Formula; Space group; Case; experiment; Method; Remark; Result
corundum-type gallium sesquioxide; -; ε_biax = -2.4% in the (10-10) plane; "unstrained Ga2O3 (α (corundum type), R-3c): a = 4.979, c = 13.429 Å (297 K, X-ray diffraction); unstrained Ga2O3 (α, corundum, R-3c): density 6.4666 g/cm³"; r2SCAN; -; "unit cell dimension c 13.12 Å; crystallographic density D_x 6.640 g cm⁻³; mean nearest-neighbor separation 1.896 Å; shortest O–X distance (X in the first shell) 1.888 Å; longest O bond length in the first coordination shell 2.098 Å; strain along the (10-10) plane normal 2.089 %"
8H-ZnS; P63mc; -1.2% biaxial strain in the (10-10) plane; "unstrained ZnS (8H, P63mc): a = 3.82, c = 24.96 Å; unstrained ZnS (phase not stated): density 4.1 g/cm³ (Ag-activated, small amount)"; HSE06; -; "unit cell dimension c 24.77 Å; crystallographic density D_x 4.111 g cm⁻³; mean nearest-neighbor separation 2.335 Å; shortest S–X distance (X in the first shell) 2.334 Å; longest S bond length in the first coordination shell 2.346 Å; strain along the (10-10) plane normal 0.983 %"
WC-type NbN; P-6m2; -3% biaxial strain in the (10-10) plane; "unstrained NbN (P-6m2): a = 2.94, c = 2.79 Å (diffraction); unstrained NbN (phase not stated): density 8.4 g/cm³ (298 K)"; PBEsol; -; "unit cell dimension c 2.771 Å; crystallographic density D_x 8.690 g cm⁻³; mean nearest-neighbor separation 2.173 Å; shortest Nb–X distance (X in the first shell) 2.173 Å; longest Nb bond length in the first coordination shell 2.200 Å; strain along the (10-10) plane normal 1.886 %"
BaLaNO; R3m; +0.5% biaxial strain in the (10-10) plane; -; HSE06; -; "unit cell dimension c 19.13 Å; crystallographic density D_x 6.397 g cm⁻³; mean nearest-neighbor separation 2.576 Å; shortest O–X distance (X in the first shell) 2.646 Å; longest O bond length in the first coordination shell 2.758 Å; strain along the (10-10) plane normal -0.526 %"
GdCuMnGe2; No. 119; ε_biax = -1.2% in the (100) plane; -; PBEsol; -; "unit cell dimension c 10.35 Å; crystallographic density D_x 8.429 g cm⁻³; mean nearest-neighbor separation 2.543 Å; shortest Cu–X distance (X in the first shell) 2.405 Å; longest Cu bond length in the first coordination shell 2.419 Å; strain along the (100) plane normal 0.984 %"
Au2PdIn; No. 119; -; -; r2SCAN; doubtful: two programs disagree under PBEsol; unit cell dimension c 8.129 Å
ZrSiC2; No. 160; -; -; r2SCAN; doubtful; unit cell dimension c 16.90 Å
MAX-phase Ti2AlN; -; ε_[1-100] = -2%, uniaxial; "unstrained Ti2AlN (P63/mmc): a = 2.999, c = 13.65 Å; unstrained Ti2AlN (hexagonal H phase, P63/mmc): density 4.31 g/cm³ (298 K, calculated from lattice parameters)"; r2SCAN; -; "unit cell dimension c 13.68 Å; crystallographic density D_x 4.397 g cm⁻³; mean nearest-neighbor separation 2.247 Å; shortest Ti–X distance (X in the first shell) 2.056 Å; longest Ti bond length in the first coordination shell 2.077 Å; mean lateral strain ε_lat 0.408 %"
Ca3S2Se; No. 164; ε_biax = -2.4% in the (10-10) plane; -; r2SCAN; -; "unit cell dimension c 9.782 Å; crystallographic density D_x 3.116 g cm⁻³; mean nearest-neighbor separation 2.836 Å; shortest Se–X distance (X in the first shell) 2.896 Å; longest Se bond length in the first coordination shell 2.926 Å; strain along the (10-10) plane normal 1.522 %"
RuSn2; No. 140; ε_biax = +0.8% in the (100) plane; unstrained RuSn2 (I4/mcm): a = 6.389, c = 5.693 Å (diffraction); r2SCAN; -; "unit cell dimension c 5.813 Å; crystallographic density D_x 9.480 g cm⁻³; mean nearest-neighbor separation 2.791 Å; shortest Sn–X distance (X in the first shell) 2.791 Å; longest Sn bond length in the first coordination shell 3.593 Å; strain along the (100) plane normal -0.595 %"
CaRu2GeAs; I4mm; -0.5% biaxial strain in the (100) plane; -; r2SCAN; -; "unit cell dimension c 10.05 Å; crystallographic density D_x 7.249 g cm⁻³; mean nearest-neighbor separation 2.579 Å; shortest Ge–X distance (X in the first shell) 2.418 Å; longest Ge bond length in the first coordination shell 2.669 Å; strain along the (100) plane normal 0.360 %"
Ga5P3Sb2; No. 160; ε_[11-20] = +0.8%, uniaxial; -; PBEsol; -; "unit cell dimension c 49.56 Å; crystallographic density D_x 4.857 g cm⁻³; mean nearest-neighbor separation 2.409 Å; shortest Ga–X distance (X in the first shell) 2.344 Å; longest Ga bond length in the first coordination shell 2.641 Å; mean lateral strain ε_lat -0.199 %"